NaLiAl2Te4 [I-4] by DFT (PBEsol) -> c$_{13}$ 23.97 GPa, c$_{33}$ 25.59 GPa, c$_{44}$ 13.33 GPa, Poisson's ratio ν$_H$ in the Hill approximation 0.361, speed of sound (longitudinal, polycrystalline) 3.090 km s⁻¹, transverse sound velocity v$_t$ of the polycrystalline aggregate 1.439 km s⁻¹
Cs$_2$KCdF$_6$ [No. 12] by DFT (r2SCAN) (remark: doubtful) -> bulk elastic modulus 35 GPa
Mg2Hg2Se3Te [P3m1], +1% biaxial strain in the (0001) plane by r2SCAN+D4 -> E(ε) − E(0) 1.400 meV atom⁻¹, average of the two in-plane principal stresses (tension taken as positive) 0.776 GPa
L12 Ni$_3$Co by HISS -> volume per atom 11.1 Å³/atom
Mg$_2$BeS$_3$ [No. 9], applied [010]–[001] shear of +3% by DFT (PBEsol) -> static relative permittivity 7.4
W3Fe [Cmmm] by DFT (r2SCAN) -> lowest optical-branch frequency at the BZ center (negative for an imaginary mode) 88.42 cm-1
V3Cu2 [I4/mmm], at 9 GPa by HISS -> calculated bandgap energy 0.00 eV
NiSiGe [No. 216], at the lattice parameters of NiAlGe by optPBE-vdW -> DOS near E$_F$ (about ±0.2 eV) 0.359 states/eV per atom, average band velocity magnitude at E$_F$ 7.722 10⁵ m/s, max. atomic spin moment m$_s$ 0.000 Bohr magnetons, ħω_p (directional average) 6.307 eV, direction-averaged ρλ 10.41 10⁻¹⁶ Ω m²
BaCoNiAs$_2$ [No. 119], at the lattice parameters of BaCoNiP$_2$ by DFT (r2SCAN) -> lowest optical-branch frequency at the BZ center (negative for an imaginary mode) 113.4 cm-1
NOClF4 [I4cm] by r2SCAN+D3(BJ) (remark: without LO-TO splitting) -> highest optical phonon frequency at Γ 2281 cm-1
ZnHfO$_3$ [No. 148] by DFT (PBEsol) (remark: doubtful: two programs disagree under PBEsol) -> ΔH$_f$ -2.61 eV atom⁻¹
TaNbV$_2$C$_2$ [No. 156] by DFT (r2SCAN) -> DOS near E$_F$ (about ±0.2 eV) 0.363 states/eV per atom, ħω_p (directional average) 2.799 eV, intraband plasma energy for polarisation parallel to the basal plane 2.731 eV, intraband plasma frequency ω$_p$ (E ∥ c) 2.931 eV, direction-averaged ρλ 25.29 10⁻¹⁶ Ω m², ρλ perpendicular to the c-axis 26.19 10⁻¹⁶ Ω m²
WRu2Pt [P4/mmm] by BEEF-vdW -> ΔH$_f$ -0.15 eV atom⁻¹
InP (indium monophosphide) [No. 87], pressure: 2 GPa by DFT (PBEsol) -> volume change -3.635 %
ScZrInGa [P4mm] by DFT (r2SCAN) -> ρ(300 K) 40.5 μΩ·cm
TaNbWMo [No. 139], ε$_{biax}$ = -1.5% in the (001) plane by hybrid DFT (HSE06) -> calculated bandgap energy 0.00 eV
Sn$_2$Ge$_3$Se$_2$TeS$_2$ [No. 8] by DFT (r2SCAN) (remark: doubtful: the cell and its end members may not have kept one structure) -> mixing energy relative to Sn$_2$Ge$_3$Se$_2$Te$_3$ and Sn$_2$Ge$_3$Se$_2$S$_3$ in the Cm structure 2.751 meV atom⁻¹
Ta$_4$Re [No. 166] by AM05 -> volume per atom 16.8 Å³/atom
hexagonal trisodium antimonide, pressure: 4 GPa by rSCAN -> calculated bandgap energy 1.32 eV [measured: Na3Sb (hexagonal, P63/mmc): band gap 1.1 eV (n-type photocathode)]
AgAlS$_2$ (silver thioaluminate) [No. 156], applied [0001]–[11$\bar{2}$0] shear of +1.12% by DFT (PBEsol) -> E(ε) − E(0) 0.168 meV atom⁻¹, shear stress component 0.270 GPa
ZrO$_2$ (zirconium(IV) oxide) [No. 12] by SOGGA11 -> mean electronic dielectric constant ε$_∞$ 4.005, orientationally averaged refractive index in the long-wavelength limit 2.001 [measured: ZrO2 (phase not stated): electronic permittivity 4.8 (from refractive index squared), refractive index 2.2 (mean index)]
Li$_2$BeSiTe$_4$ [No. 82], pressure: 4 GPa by PBEsol+D3(BJ) -> volume per atom 23.3 Å³/atom
Cu5Ge [R32] by r2SCAN-L -> ΔH$_f$ 0.03 eV atom⁻¹
GeSi$_2$ [No. 141], pressure: 1.5 GPa by GFN1-xTB (tight binding) -> volume per atom 22.4 Å³/atom
Zr$_3$AgZn$_2$ [No. 99] by DFT (r2SCAN) -> product of resistivity and electron mean free path along the c direction 31.18 10⁻¹⁶ Ω m²
NaCl-type yttrium(III) phosphide by DFT (r2SCAN) -> volume per atom 22.9 Å³/atom [measured: volume 22.57 Å³/atom (diffraction)]
V$_2$IrC [No. 160] by DFT (PBEsol) (remark: without LO-TO splitting) -> highest optical phonon frequency at Γ 756 cm-1
15R-carborundum [No. 160], under uniaxial strain of +1.6% in the [11$\bar{2}$0] direction, other dimensions fixed by hybrid DFT (HSE06) -> calculated smallest direct gap 4.241 eV, E(ε) − E(0) 4.213 meV atom⁻¹, σ$_{uniaxial}$ (tensile > 0) 8.089 GPa [measured: unstrained SiC (3C, F-43m): smallest direct gap 6.0 eV (298 K)]
wolframite-type nickel(II) molybdate [No. 13], ε$_{biax}$ = -2% in the (001) plane by hybrid DFT (HSE06) (remark: not the ground state) -> magnetic moment per atom 0.33 μB per atom
ZnSnO$_3$ (zinc tin trioxide) [No. 38] by hybrid DFT (HSE06) -> lowest optical-branch frequency at the BZ center (negative for an imaginary mode) 48.10 cm-1
BaAg$_5$ [No. 216] by r2SCAN-L -> ΔH$_f$ -0.11 eV atom⁻¹
RbKCdS$_2$ [No. 119] by hybrid DFT (HSE06) -> calculated smallest direct gap 2.030 eV